Calculated properties

AlV2O4 (Imma)
functional: DFT (PBEsol)
net magnetic moment: 0.71 μB/atom

calcite-type CrBO3, no spin
functional: MS2
calculated band gap: 0.00 eV

GaAl5As6 (P31m)
functional: DFT (PBE)
formation energy: -0.46 eV/atom

sinoite (Si2N2O), at 15 GPa
functional: PET-OMAD-S (machine-learned potential)
volume: 10.3 Å³/atom
expt.: Si2N2O (Cmc21) at ambient pressure: volume = 11.81 Å³/atom (diffraction)

calcite-type VBO3 (R-3c)
functional: TPSS
remark: doubtful: it includes the strain energy of another functional's geometry
formation energy: -2.36 eV/atom

CuCsH2O2 (C2)
functional: MACE-MPA-0+D3(BJ) (machine-learned potential)
lowest optical phonon at the zone centre (negative if imaginary): -102.2 cm⁻¹

wurtzite ZnO (P63mc)
functional: DFT (PBE)
energy relative to the P42/mnm structure: -23.09 meV/atom

cubic perovskite NbCaO3 (Pm-3m)
functional: DFT (PBEsol)
formation energy: -2.86 eV/atom

ReNbS4, two-dimensional (2D) nanosheet
functional: DFT-LDA
remark: doubtful: it includes the strain energy of another functional's geometry
formation energy: -1.04 eV/atom

Hf3Sb2S3 (P-62m)
functional: MACE-MPA-0 (machine-learned potential)
elastic constant C44: 29.99 GPa
Poisson's ratio (Hill average): 0.290
longitudinal speed of sound in a polycrystal: 3.854 km/s
transverse speed of sound in a polycrystal: 2.096 km/s
elastic Debye temperature: 246.8 K

In4NPAs2 (Cm), +2.4% biaxial strain in the (001) plane
functional: DFT-LDA
energy relative to the unstrained cell: 8.069 meV/atom
mean in-plane stress, positive in tension: 2.269 GPa

Al2Ga3InP2As4 (P1), -2% uniaxial strain along [100]
functional: DFT (PBEsol)
mean electron effective mass: 0.09 m_e

Zn2Na2O3 (P43212)
functional: DFT (r2SCAN)
lattice constant a: 6.162 Å
lattice constant c: 9.361 Å
density: 4.200 g/cm³
mean distance to the nearest neighbour: 2.039 Å
shortest distance from Na to its first shell of neighbours: 2.294 Å
longest distance from Na to its first shell of neighbours: 2.437 Å

half-Heusler CoMnTe
functional: DFT (PBEsol)
lattice constant a: 5.769 Å
density: 8.353 g/cm³
mean distance to the nearest neighbour: 2.498 Å

Ni3Co2Si10 (I4/mmm), -3% biaxial strain in the (001) plane
functional: GFN1-xTB (tight binding)
volume: 14.6 Å³/atom

InBSF4 (F-43m)
functional: DFT (r2SCAN)
remark: doubtful: it includes the strain energy of another functional's geometry
formation energy: -2.02 eV/atom

Ga3Ti2Hf3 (P63/mcm), +2.4% biaxial strain in the (0001) plane
functional: PET-OMAD-S (machine-learned potential)
volume: 18.2 Å³/atom

CdMgAsCl (P3m1)
functional: PET-OMat-S (machine-learned potential)
volume: 29.3 Å³/atom

NaS (Pm-3m)
functional: DFT (PBE)
volume: 19.7 Å³/atom
expt.: NaS (R-3m): volume = 26.23 Å³/atom (diffraction)

Pt2VSe6 (C2/m)
functional: PBE+D3(BJ)
density of states within about 0.2 eV of the Fermi level: 0.461 states/eV per atom
spin polarisation near the Fermi level: 65.71 %
largest spin moment on one atom: 1.465 μB

cubic HfPbO3
functional: PW91
shear modulus (Hill average): 86.13 GPa
Young's modulus (Hill average): 220.4 GPa
elastic constant C11: 322.0 GPa
elastic constant C12: 88.93 GPa
elastic constant C44: 70.24 GPa

ZnMg3O4 (P-6m2)
functional: HSE06@PBE
calculated smallest direct gap: 4.438 eV

FeMo2Ge2 (Pnnm)
functional: DFT (PBE)
largest spin moment on one atom: 0.000 μB

rock-salt NaBr (Fm-3m), +2.4% biaxial strain in the (001) plane
functional: DFT (PBE)
static dielectric constant: 8.1
expt.: unstrained NaBr (NaCl type, Fm-3m): static permittivity = 6.4 (infrared reflectivity oscillator fit)

AlGa3As4 (P3m1)
functional: HSEsol
calculated band gap: 1.37 eV
expt.: Ga0.75Al0.25As (alloy, F-43m): band gap = 1.81 eV (film, 300 K, direct, reflectivity)

HgBr (I4/mmm)
functional: r²SCAN+D4
calculated band gap: 2.24 eV

HfZrPtP (P21/m)
functional: MACE-MPA-0 (machine-learned potential)
shear modulus (Hill average): 64.11 GPa
Young's modulus (Hill average): 169.0 GPa
Poisson's ratio (Hill average): 0.318
longitudinal speed of sound in a polycrystal: 4.573 km/s
transverse speed of sound in a polycrystal: 2.363 km/s
elastic Debye temperature: 301.0 K

GeSi5C6 (P31m)
functional: DFT (PBE)
mean electron effective mass: 0.37 m_e

Sn3GeO8 (Cmmm)
functional: PW91
calculated band gap: 0.65 eV

Cd2Pb2S3Se (P3m1)
functional: HSE06@PBE
calculated band gap: 1.87 eV

B2 CuZr
functional: DFT (PBE)
density: 7.346 g/cm³
mean distance to the nearest neighbour: 2.832 Å
lattice constant a: 3.271 Å
mean distance from the Zr site to its 8 nearest neighbours: 2.832 Å
expt.: a = 3.262 Å (experimental value quoted from Pearson's handbook); CuZr (amorphous, metallic glass): density = 7.33 g/cm³

GaIn3O6 (R3), +1.5% biaxial strain in the (0001) plane
functional: HSE06@PBE
calculated smallest direct gap: 2.914 eV